Simulation summary

formula & space group & system & observed & functional & remark & result \\
\hline
PtNiSi2 & - & thin film exposing the (010) face, approximately 11 Å thick, indexed in the unit cell of the ordered structure & - & vdW-DF-cx & - & work function 4.8 eV \\
orthorhombic GeS & Pnma & sheet, 3 layers & GeS (Pnma): electron affinity 4.11 eV (photoemission ionisation energy minus band gap) & HSE06@PBE & - & electron affinity 3.3 eV \\
AgGaO2 & P3m1 & - & - & LDA & - & lowest optical phonon at the zone centre (negative if imaginary) 12.34 cm⁻¹ \\
VSSe & P6_3mc & two-dimensional crystal, 4-layer-thick film & - & PBE+D3(BJ) & doubtful & work function 5.9 eV \\
zinc-blende ZnSe & F-43m & (110) surface, 14.2 Å film & bulk ZnSe (zincblende, F-43m): band gap 2.71 eV (300 K) & HSE06@PBE & - & calculated smallest direct gap 2.526 eV \\
beta-Si3N4 & - & (0001) surface plane, film thickness 7.3 Å & Si3N4 (amorphous): electron affinity 2.1 eV & PBEsol+D3(BJ) & - & electron affinity 4.0 eV \\
CeCuSb2 & P4/nmm & - & - & PBEsol & - & magnetic moment 0.1 μB per atom \\
ordered Hf0.2Ti0.8N & R-3m & oxygen replacing nitrogen (site 2 of 3), 20% O doping & - & TPSS & - & density of states within about 0.4 eV of the Fermi level 0.434 states/eV per atom \\
Pb3S2Se & Immm & (001) surface plane, film thickness 12.7 Å & - & MACE-MPA-0 (machine-learned potential) & - & surface energy 0.2 J/m² \\
ScHf3Al12 & P4mm & neutral scandium on the hafnium site (site 2 of 3), 32-atom supercell & - & r2SCAN & - & density of states within about 0.4 eV of the Fermi level 0.257 states/eV per atom \\
ordered Sn0.5GeSi1.5N4 & Pm & neutral missing nitrogen atom (site 8 of 8), 28-atom supercell & - & PBEsol & - & mean outward shift of the defect site's first shell of neighbours -0.109 Å; largest shift of a host atom 0.400 Å \\
NaFeAs & P4/nmm & (100) surface plane, film thickness 5.8 Å & NaFeAs (P4/nmm): work function 2.45 eV (on the (001) face, by laser photoemission, on a cleaved crystal) & PBEsol & doubtful & work function 3.2 eV \\